With PBE0, we obtain for Fe2O(PO4) (I41md, tetragonal) a heat of formation of -2.06 eV atom⁻¹.
Calculations on Cs3NaPb8O18 (P2/m, monoclinic) with r2SCAN+rVV10 yield a heat of formation of -1.17 eV atom⁻¹.
Calculations on GeSi2O6 (C2, monoclinic) with r2SCAN0 yield a heat of formation of -2.66 eV atom⁻¹.
With r2SCAN+rVV10, we obtain for PtInI7 (P-1, triclinic) a heat of formation of -0.31 eV atom⁻¹.
Calculations on CsBaNb2S6 (P-3m1, trigonal) with r2SCAN yield a heat of formation of -1.53 eV atom⁻¹.
Calculations on SrSiO3 (Cm) with r2SCAN yield a heat of formation of -3.23 eV atom⁻¹. Experiment gives SrSiO3 (C2/c) a formation enthalpy of -1633.9 kJ/mol (298 K).
Calculations on CoAlB (Cmcm) with r2SCAN yield a heat of formation of -0.17 eV atom⁻¹.
With r2SCAN+U, we obtain for Mn5Sb2F30 (P-1, triclinic) a heat of formation of -2.41 eV atom⁻¹.
Calculations on SnO (tin monoxide) (Pca21, orthorhombic) with PBE yield a heat of formation of -1.25 eV atom⁻¹. As measured, SnO (P4/nmm) has a formation enthalpy of -68.4 kcal/mol (single crystal, 298 K).
With r2SCAN+rVV10, we obtain for Cs2NaSbCl6 double perovskite (Fm-3m, cubic) a heat of formation of -1.87 eV atom⁻¹.
With r2SCAN+D4, we obtain for S3O4F6 (C2, monoclinic) a heat of formation of -1.46 eV atom⁻¹.
With PBE+U, we obtain for NaFe2OF5 (Imm2, orthorhombic) a heat of formation of -2.52 eV atom⁻¹.
Calculations on Bi2TeO6 (R-3, rhombohedral) with r2SCAN+D3 yield a heat of formation of -1.22 eV atom⁻¹.
With PBE, we obtain for OsAl (Pm-3m, cubic) a heat of formation of -0.37 eV atom⁻¹. As measured, it has a formation enthalpy of -77 kJ/mol (powder, direct synthesis calorimetry).
With r2SCAN+rVV10, we obtain for Li2Ba3Cd2S6 (P-3m1, trigonal) a heat of formation of -1.62 eV atom⁻¹.
Calculations on Tl2WCl6 (P4/mnc, tetragonal) with r2SCAN+U+rVV10 yield a heat of formation of -1.17 eV atom⁻¹.
With r2SCAN, we obtain for Tm2O2(CN2) (P-3m1, trigonal) a heat of formation of -2.47 eV atom⁻¹.
Calculations on LiAl(SO4)2 (lithium aluminum sulfate) (C2/m, monoclinic) with HSE06 yield a heat of formation of -1.93 eV atom⁻¹.
With r2SCAN+rVV10, we obtain for AlH3TeO6 (P1, triclinic) a heat of formation of -1.58 eV atom⁻¹.
Calculations on Li2Al2SeS3 (Pc, monoclinic) with r2SCAN yield a heat of formation of -1.42 eV atom⁻¹.
Calculations on NbMoCl6 (P1, triclinic) with r2SCAN+U+rVV10 yield a heat of formation of -1.36 eV atom⁻¹.
With HSE06, we obtain for CaZn(CO3)2 (R32, rhombohedral) a heat of formation of -1.89 eV atom⁻¹.
With r2SCAN+U+rVV10, we obtain for MnSnF4 (Fdd2, orthorhombic) a heat of formation of -2.64 eV atom⁻¹.
Calculations on (S4)(PF6)2 (P-1) with r2SCAN+D4 yield a heat of formation of -2.12 eV atom⁻¹.
With r2SCAN+U+rVV10, we obtain for VTcBr6 (P42/m, tetragonal) a heat of formation of -0.82 eV atom⁻¹.
Calculations on Cu2GeS3 (copper germanium sulfide) (Cmc21, orthorhombic) with r2SCAN yield a heat of formation of -0.40 eV atom⁻¹. Measurements on Cu2GeS3 (Cc) find a formation enthalpy of -213.7 kJ/mol (298 K, EMF).
With r2SCAN+rVV10, we obtain for Ra2BiI (Amm2) a heat of formation of -1.35 eV atom⁻¹.
Calculations on BaZrSe3 (barium zirconium selenide) (Cmc21, orthorhombic) with r2SCAN+rVV10 yield a heat of formation of -1.89 eV atom⁻¹.
With r2SCAN+U, we obtain for Ra2TiReO6 (Cmm2, orthorhombic) a heat of formation of -2.79 eV atom⁻¹.
Calculations on orthorhombic EuCrO3 with r2SCAN+U yield a heat of formation of -2.88 eV atom⁻¹.
With r2SCAN, we obtain for ThU2Sb2N3 (P4/nmm, tetragonal) a heat of formation of -1.42 eV atom⁻¹.
Calculations on WReB7 (P-3m1, trigonal) with r2SCAN yield a heat of formation of -0.27 eV atom⁻¹.